β-Ga2O3 (C2/m, monoclinic), interstitial H atom complexed with a missing Ga atom / HSE (remark: v_Ga–H_i can rearrange into a lower defect; v_Ga can rearrange into a lower defect) / binding energy (positive if they attract) (v_Ga(-3) + H_i(+1) → v_Ga–H_i(-2)) 2.30 eV
monoclinic ZrO2 (P21/c, monoclinic), Ca substituting for Zr complexed with Al substituting for Zr / r²SCAN (remark: the host may rearrange around Al_Zr–Ca_Zr(-1)) / transition level above valence band (-1/-3) 1.11 eV
Mn3Tm2Si5 (P4/mnc, tetragonal), (110) slab, terminated by Si over Mn and, on the other side, terminated by Tm over Mn / r²SCAN / mean surface energy 1.77 J/m² / mean tensile surface stress averaged over directions 1.3 N/m
α-B6O, missing O atom, Δμ at the growth limit of lowest defect ΔHf / r2SCAN with HSE06 band edges / formation energy with Fermi level in mid gap 0.74 eV
Mo3InSe3 (P63/m, hexagonal), neutral missing In atom, in the indium-rich limit / r2SCAN+rVV10 / defect formation energy 0.1 eV
WSe2 (R3m, rhombohedral) / HSE / calculated layer band gap 2.02 eV
Y4In2O (P21/m), (10-1) surface, ending in In over 3 Y / r²SCAN / surface energy 0.9 J/m2
M-Ta3LiO8, native Li interstitial, Δμ at the growth limit of lowest defect ΔHf / r2SCAN with HSE06 band edges (remark: further charges may be stable) / formation energy with Fermi level at valence band top (charge +1) -3.42 eV
ZnRb2H4 (Pnma, orthorhombic), In substituting for Zn, μi fixed by the host's decomposition phases / r2SCAN with HSE06 band edges / formation energy with Fermi level in mid gap 1.17 eV
shandite Pb2Ni3S2 / r²SCAN / volume 18 Å³/atom; vs experiment: volume 17.51 Å³/atom (diffraction)
Sm2O2CN2 (P-3m1, trigonal), Tb substituting for Sm, Δμ at the growth limit of lowest defect ΔHf / r2SCAN with HSE06 band edges / formation energy with Fermi level in mid gap 0.01 eV
Cu2O (Pn-3m), Na migration by the interstitial mechanism, cuprite, charge +1 / HSE / migration barrier (in all three dimensions) 0.17 eV